Cs6MnGe2O8 in P-1, #2 | PBE+U | maximum site-projected spin moment: 4.560 μ_B
MnV2O6 in C2/m | LDA | maximum site-projected spin moment: 4.029 μ_B
Sr2GeMnO6 in P-3m1, #164, on the lattice of Sr2PbMnO6 | PBEsol | maximum site-projected spin moment: 2.468 μ_B
V3FeO4F4 in Ama2, #40 | PBE+U | maximum site-projected spin moment: 4.300 μ_B
CdFeSe2 in Cm, #8, +4.5% shear strain between [001] and [010] | PBEsol | maximum site-projected spin moment: 2.959 μ_B | total energy per atom referenced to zero strain: 1.972 meV/atom | shear stress σ_s: 0.611 GPa
Fe2IrPd in P4/mmm, #123, -1.6% biaxial strain in the (001) plane | r2SCAN | maximum site-projected spin moment: 3.217 μ_B
cobalt(II,III) oxide in Fd-3m, #227, +0.8% biaxial strain in the (111) plane | PBEsol | maximum site-projected spin moment: 2.188 μ_B | total energy per atom referenced to zero strain: 1.141 meV/atom | direction-averaged in-plane stress σ_ip (positive for tension): 2.787 GPa; vs observed: Co3O4 (Fd-3m): ordered moment = 3.26 μB (for Co²⁺ on the tetrahedral site, at 4.2 K, by neutron diffraction)
Fe3TeO6 in R-3 | r2SCAN | maximum site-projected spin moment: 3.660 μ_B
Pb5HfMn4O15 in Cmm2, #35 | PBE+U | maximum site-projected spin moment: 3.410 μ_B
Sr2MnFeO6 in Fm-3m, #225 | PBE | maximum site-projected spin moment: 2.904 μ_B
PrYO2F2 in R3m, #160 | PBEsol | maximum site-projected spin moment: 1.856 μ_B
ReSbBr in P-6m2, #187 | HSEsol | maximum site-projected spin moment: 2.287 μ_B
SrMgNi4O8 in I-4m2, spins ferromagnetic | AM05 | maximum site-projected spin moment: 0.633 μ_B
NaFeMnO4 in Imma | LAK | maximum site-projected spin moment: 4.117 μ_B
Sr2ZrRuO6 in P4/mmm, #123, at 10 GPa | r2SCAN | maximum site-projected spin moment: 1.458 μ_B
Gd2HfRh5B2 in P4/mbm, #127 | PBE+U | maximum site-projected spin moment: 6.890 μ_B
CaVS3 in P4mm, #99 | MS2 | maximum site-projected spin moment: 1.249 μ_B
MgCr4Te8 in R-3m | HSE06 | maximum site-projected spin moment: 3.413 μ_B
CdVO3 in Cmcm, #63, started as Cmc21 | revTPSS | maximum site-projected spin moment: 0.972 μ_B
Li2Ni2SbO6 in C2221, #20 | PBE+U | maximum site-projected spin moment: 1.750 μ_B
Pb2TiMnO6 in Fm-3m, #225 | HSE06 (remark: not the ground state) | maximum site-projected spin moment: 2.844 μ_B
spinel MnIn2O4 | PBE+U | maximum site-projected spin moment: 4.700 μ_B
EuBF4Cl in Pmn21, #31 | PBE+U | maximum site-projected spin moment: 6.740 μ_B
BaPbFeBiO6 in F-43m | rVV10+U | maximum site-projected spin moment: 3.350 μ_B
EuCd2P2 in P-3m1, #164, at 6 GPa | LDA | maximum site-projected spin moment: 6.698 μ_B
Ni2Ti2N3F3 in R3, +2% biaxial strain in the (0001) plane | PBE | maximum site-projected spin moment: 1.368 μ_B | total energy per atom referenced to zero strain: 8.420 meV/atom | direction-averaged in-plane stress σ_ip (positive for tension): 6.001 GPa
perovskite InCrO3 | PBE (remark: not the ground state) | maximum site-projected spin moment: 2.785 μ_B; vs observed: ordered moment = 2.5 μB (for Cr, 1.5 K, neutron powder diffraction)
Ba2CrAsO6 in Fm-3m, #225 | PBE+U | maximum site-projected spin moment: 2.890 μ_B
MgNi3O4 in R-3m, #166, at 6 GPa | PBEsol | maximum site-projected spin moment: 1.231 μ_B
Fe3Hf2Si2P2 in Cmce, #64 | PBE | maximum site-projected spin moment: 0.000 μ_B
KNi2O3 in C2/m, #12 | PBE+U | maximum site-projected spin moment: 1.750 μ_B
chromium(III) oxychloride, free-standing 2D crystal | PBEsol | maximum site-projected spin moment: 2.376 μ_B